DFT results

Calculations on InGaAsP [Pmm2] (3 + 3 superlattice) with DFT-PBE yield a cell volume per atom of 25.0 A^3/atom.
With r²SCAN+D3(BJ), we obtain for a 2D form of PbI2 (two layers, turned 180°, I over I) a valence band maximum below the vacuum level of 6.47 eV.
Calculations on MnCdPI [P3m1] with r²SCAN+rVV10 yield a mean density of states in a window of roughly ±0.4 eV centred on E_F of 0.328 states/eV per atom, a spin polarization near the Fermi level of -20.06 % and a maximum atom-resolved spin moment of 4.135 μB.
Calculations on Ga4N2PAs [Pm] with DFT-PBEsol yield a unit-cell edge length a of 5.929 Å, a unit cell dimension b of 3.526 Å, a cell parameter along the c axis of 6.146 Å, a calculated density of 5.335 g/cm³, an average nearest-neighbor distance of 2.075 Å and a β (conventional cell) of 90.03 °.
Calculations on MnFeNi2Ge2 [P-6m2] (2 + 2 superlattice) with optB86b-vdW yield a cell volume per atom of 12.2 A^3/atom.
Calculations on a 2D form of MoSe2 (two layers, turned 180°, Se over a hollow) with DFT (LDA) yield a valence band maximum below the vacuum level of 5.38 eV.
With r²SCAN+D3(BJ), we obtain for NbMoS4 [Cm] an average nearest-neighbor distance around Nb (CN = 6) of 2.451 Å.
Calculations on TiAl3-type TaGa3 with DFT-PBE yield a calculated density of 10.09 g/cm³, an average nearest-neighbor distance of 2.708 Å, a unit-cell edge length a of 3.830 Å, a cell parameter along the c axis of 8.752 Å and an average nearest-neighbor distance around Ta (CN = 12) of 2.841 Å. In experiments on TaGa3 (I4/mmm), a = 3.79, c = 8.94 Å (diffraction).
With DFT-PBE, we obtain for ZrSnHf2O8 [Cmmm] (1 + 1 superlattice) an electron effective mass m* of 0.60 m_e.
Calculations on Mn3Cu3Sn2 [P-6m2] (1 + 1 superlattice) with DFT-PBE yield a ΔE_f of 0.11 eV per atom.
With DFT (LDA), we obtain for a 2D form of PbHgTe2 (two layers, parallel, Te over a hollow) (remark: doubtful) an electron affinity (EA) of 5.03 eV.
Calculations on CsRbCa2Y2Te6 [C2/m] (2 + 2 superlattice) with r²SCANh yield a calculated E_gap of 2.28 eV.
With PBE+D3(BJ), we obtain for a 2D form of VSSe (two layers, parallel, Se over Se) a total magnetic moment per atom of 0.16 μB per atom.
Calculations on SiS2-type BeCl2 with PET-OMat-S+D3(BJ) (machine-learned potential) yield a cell volume per atom of 21.9 A^3/atom. Experimentally, it has a volume of 22.58 Å³/atom (diffraction).
With DFT-PBEsol, we obtain for TiCrNi2Sb2 [R3m] a cell volume per atom of 16.8 A^3/atom.
With DFT-PBE, we obtain for ferroelectric LiNbO3 [R3c] a calculated E_gap of 3.50 eV. As measured, LiNbO3 (R3c) has a band gap of 4.2 eV (trigonal, single crystal).
Calculations on HfZrC2 [P-6m2] with DFT-PBE yield a cell volume per atom of 12.8 A^3/atom.
With revPBE, we obtain for Co2Pt3Ni3 [Pmmm] a calculated E_gap of 0.00 eV.
Calculations on antifluorite Na2O with DFT-PBEsol yield a cell volume per atom of 14.1 A^3/atom. Experiment gives it a volume of 14.25 Å³/atom (diffraction).
With DFT (r2SCAN), we obtain for FeCo2 [P-6m2] a cell volume per atom of 11.1 A^3/atom.
Calculations on HfZr3C4 [Cmmm] with DFT-PBEsol yield a ΔE_f of -0.96 eV per atom.
With revPBE+D3(BJ), we obtain for a 2D form of Bi2Te2Se a valence band maximum below the vacuum level of 5.27 eV.
Calculations on a 2D form of C (two layers, parallel, C over a hollow) with DFT (LDA) yield a calculated E_gap of 0.00 eV.
With rev-vdW-DF2, we obtain for IrPt [P-3m1] (2 + 2 superlattice) a mean density of states in a window of roughly ±0.4 eV centred on E_F of 1.369 states/eV per atom.